First-principles data

Compound; Symmetry; System; Functional; Remark; Result; lab value
tetragonal WTi3C4; No. 139; -; r2SCAN; -; "resistivity from phonons at 300 K (in the basal plane) 26.53 μΩ cm; resistivity from phonons at 300 K (along c) 35.18 μΩ cm; electron-phonon coupling constant λ 0.651; electrons' mean free path at 300 K 4.818 nm"; -
rhombohedral Pd3Se2; No. 155; -; r2SCAN; -; "resistivity from phonons at 300 K (in the basal plane) 26.28 μΩ cm; resistivity from phonons at 300 K (along c) 25.72 μΩ cm; electron-phonon coupling constant λ 0.255; electrons' mean free path at 300 K 8.984 nm"; -
tetragonal CuAl5; No. 140; -; r2SCAN; -; "resistivity from phonons at 300 K (in the basal plane) 12.62 μΩ cm; resistivity from phonons at 300 K (along c) 9.947 μΩ cm; electron-phonon coupling constant λ 0.451; electrons' mean free path at 300 K 10.35 nm"; -
rhombohedral AlB; No. 166; -; r2SCAN; -; "resistivity from phonons at 300 K (in the basal plane) 3.629 μΩ cm; resistivity from phonons at 300 K (along c) 5.815 μΩ cm; electron-phonon coupling constant λ 0.489; electrons' mean free path at 300 K 20.36 nm"; -
rhombohedral Zr2V3Ir; No. 166; -; r2SCAN; -; "resistivity from phonons at 300 K (in the basal plane) 20.67 μΩ cm; resistivity from phonons at 300 K (along c) 17.34 μΩ cm; electron-phonon coupling constant λ 0.172; electrons' mean free path at 300 K 13.14 nm"; -
trigonal ZrMoN2; No. 149; at the lattice parameters of TiMoN2; r2SCAN; -; "resistivity from phonons at 300 K (in the basal plane) 86.97 μΩ cm; resistivity from phonons at 300 K (along c) 83.27 μΩ cm; electron-phonon coupling constant λ 1.147; electrons' mean free path at 300 K 3.028 nm"; -
SrCaCuGa; R3m; -; r2SCAN; -; "resistivity from phonons at 300 K (in the basal plane) 29.23 μΩ cm; resistivity from phonons at 300 K (along c) 36.20 μΩ cm; electron-phonon coupling constant λ 0.358; electrons' mean free path at 300 K 6.583 nm"; -
trigonal Ta2W2MoN5; No. 156; under uniaxial strain of +0.8% in the [0001] direction; PBEsol; -; "resistivity from phonons at 300 K (in the basal plane) 60.36 μΩ cm; resistivity from phonons at 300 K (along c) 70.66 μΩ cm; electron-phonon coupling constant λ 1.796; electrons' mean free path at 300 K 2.108 nm"; -
trigonal CoNiCuAl3; No. 156; -; r2SCAN; -; "resistivity from phonons at 300 K (in the basal plane) 7.932 μΩ cm; resistivity from phonons at 300 K (along c) 9.579 μΩ cm; electron-phonon coupling constant λ 0.196; electrons' mean free path at 300 K 20.14 nm"; -
rhombohedral BaMg2Cu; No. 160; at the lattice parameters of BaMg2Au; r2SCAN; -; "resistivity from phonons at 300 K (in the basal plane) 23.77 μΩ cm; resistivity from phonons at 300 K (along c) 61.01 μΩ cm; electron-phonon coupling constant λ 0.475; electrons' mean free path at 300 K 5.706 nm"; -
tetragonal IrRh2Zn; No. 139; -; r2SCAN; -; "resistivity from phonons at 300 K (in the basal plane) 8.849 μΩ cm; resistivity from phonons at 300 K (along c) 14.61 μΩ cm; electron-phonon coupling constant λ 0.208; electrons' mean free path at 300 K 11.61 nm"; -
hexagonal LaCuSi; No. 187; -; r2SCAN; -; "resistivity from phonons at 300 K (in the basal plane) 51.34 μΩ cm; resistivity from phonons at 300 K (along c) 159.5 μΩ cm; electron-phonon coupling constant λ 0.426; electrons' mean free path at 300 K 5.836 nm"; -
rhombohedral BaLuTe2; No. 166; at the lattice parameters of BaLaTe2; r2SCAN; -; "resistivity from phonons at 300 K (in the basal plane) 39.42 μΩ cm; resistivity from phonons at 300 K (along c) 49.56 μΩ cm; electron-phonon coupling constant λ 0.370; electrons' mean free path at 300 K 5.909 nm"; -
SrNiSiN; P4/nmm; on the lattice of SrNiGeN; r2SCAN; -; "resistivity from phonons at 300 K (in the basal plane) 39.56 μΩ cm; resistivity from phonons at 300 K (along c) 181.3 μΩ cm; electron-phonon coupling constant λ 0.383; electrons' mean free path at 300 K 5.134 nm"; -
rhombohedral Zr2AlC; No. 166; -; r2SCAN; -; "resistivity from phonons at 300 K (in the basal plane) 17.87 μΩ cm; resistivity from phonons at 300 K (along c) 79.46 μΩ cm; electron-phonon coupling constant λ 0.366; electrons' mean free path at 300 K 8.445 nm"; -
hcp aluminum; -; -; r2SCAN; -; "resistivity from phonons at 300 K (in the basal plane) 2.655 μΩ cm; resistivity from phonons at 300 K (along c) 2.173 μΩ cm; electron-phonon coupling constant λ 0.439; electrons' mean free path at 300 K 21.22 nm"; "Al (Fm-3m): resistivity = 2.65 μΩ cm (polycrystal, 293 K, handbook value), electron–phonon coupling constant = 0.4 (approximate); Al (fcc, Fm-3m): resistivity = 2.7 μΩ cm (298 K)"
Zr3WIn2C2; P3m1; -; r2SCAN; -; "resistivity from phonons at 300 K (in the basal plane) 32.54 μΩ cm; resistivity from phonons at 300 K (along c) 138.3 μΩ cm; electrons' mean free path at 300 K 11.23 nm"; -
trigonal AgNiIn3; No. 156; -; r2SCAN; -; "resistivity from phonons at 300 K (in the basal plane) 9.023 μΩ cm; resistivity from phonons at 300 K (along c) 13.96 μΩ cm; electron-phonon coupling constant λ 0.235; electrons' mean free path at 300 K 17.26 nm"; -
tetragonal BaSr2Cu; No. 99; -; r2SCAN; -; "resistivity from phonons at 300 K (in the basal plane) 42.50 μΩ cm; resistivity from phonons at 300 K (along c) 38.38 μΩ cm; electron-phonon coupling constant λ 0.328; electrons' mean free path at 300 K 7.184 nm"; -
hexagonal barium disilicide; No. 194; -; PBEsol; -; "resistivity from phonons at 300 K (in the basal plane) 26.60 μΩ cm; resistivity from phonons at 300 K (along c) 32.29 μΩ cm; electron-phonon coupling constant λ 0.351; electrons' mean free path at 300 K 8.631 nm"; -
T′-La2CuO4; I4/mmm; -2% biaxial strain in the (001) plane; PBEsol; -; "resistivity from phonons at 300 K (in the basal plane) 11.78 μΩ cm; electron-phonon coupling constant λ 0.134; electrons' mean free path at 300 K 23.02 nm"; -
rhombohedral Y2Cu3Si; No. 166; -; r2SCAN; -; "resistivity from phonons at 300 K (in the basal plane) 47.13 μΩ cm; resistivity from phonons at 300 K (along c) 31.02 μΩ cm; electron-phonon coupling constant λ 0.556; electrons' mean free path at 300 K 3.931 nm"; -
VTiSi; I4/mmm; -; r2SCAN; -; "resistivity from phonons at 300 K (in the basal plane) 31.49 μΩ cm; resistivity from phonons at 300 K (along c) 64.81 μΩ cm; electron-phonon coupling constant λ 0.481; electrons' mean free path at 300 K 3.321 nm"; -
trigonal ZnNiSb2; No. 164; at the lattice parameters of AuNiSb2; PBEsol; -; "resistivity from phonons at 300 K (in the basal plane) 17.92 μΩ cm; resistivity from phonons at 300 K (along c) 21.16 μΩ cm; electron-phonon coupling constant λ 0.459; electrons' mean free path at 300 K 7.736 nm"; -
tetragonal MgZrIn6; No. 123; -; r2SCAN; -; "resistivity from phonons at 300 K (in the basal plane) 25.63 μΩ cm; resistivity from phonons at 300 K (along c) 22.84 μΩ cm; electron-phonon coupling constant λ 0.542; electrons' mean free path at 300 K 6.656 nm"; -
Sc4CuPd3; P4/mmm; -; r2SCAN; -; "resistivity from phonons at 300 K (in the basal plane) 12.61 μΩ cm; resistivity from phonons at 300 K (along c) 28.88 μΩ cm; electron-phonon coupling constant λ 0.354; electrons' mean free path at 300 K 7.234 nm"; -
tetragonal ZrZn; No. 123; -; r2SCAN; doubtful; "resistivity from phonons at 300 K (in the basal plane) 28.00 μΩ cm; resistivity from phonons at 300 K (along c) 27.95 μΩ cm; electron-phonon coupling constant λ 0.082; electrons' mean free path at 300 K 20.62 nm"; -
trigonal Ta2ZrV2N5; No. 156; at the lattice parameters of Ta2NbV2N5; r2SCAN; -; "resistivity from phonons at 300 K (in the basal plane) 21.17 μΩ cm; resistivity from phonons at 300 K (along c) 162.5 μΩ cm; electron-phonon coupling constant λ 0.302; electrons' mean free path at 300 K 15.35 nm"; -
tetragonal Ta3WMo2; No. 123; -; r2SCAN; -; "resistivity from phonons at 300 K (in the basal plane) 5.634 μΩ cm; resistivity from phonons at 300 K (along c) 7.058 μΩ cm; electron-phonon coupling constant λ 0.337; electrons' mean free path at 300 K 13.13 nm"; -
hexagonal Mo2RuAl3; No. 194; -; r2SCAN; -; "resistivity from phonons at 300 K (in the basal plane) 51.46 μΩ cm; resistivity from phonons at 300 K (along c) 32.45 μΩ cm; electron-phonon coupling constant λ 0.409; electrons' mean free path at 300 K 4.059 nm"; -
hexagonal Pt3Zn; No. 187; -; PBEsol; -; "resistivity from phonons at 300 K (in the basal plane) 8.001 μΩ cm; resistivity from phonons at 300 K (along c) 12.75 μΩ cm; electron-phonon coupling constant λ 0.352; electrons' mean free path at 300 K 8.775 nm"; -
trigonal CuNi2InSb; No. 156; -; r2SCAN; -; "resistivity from phonons at 300 K (in the basal plane) 8.424 μΩ cm; resistivity from phonons at 300 K (along c) 23.45 μΩ cm; electron-phonon coupling constant λ 0.222; electrons' mean free path at 300 K 12.78 nm"; -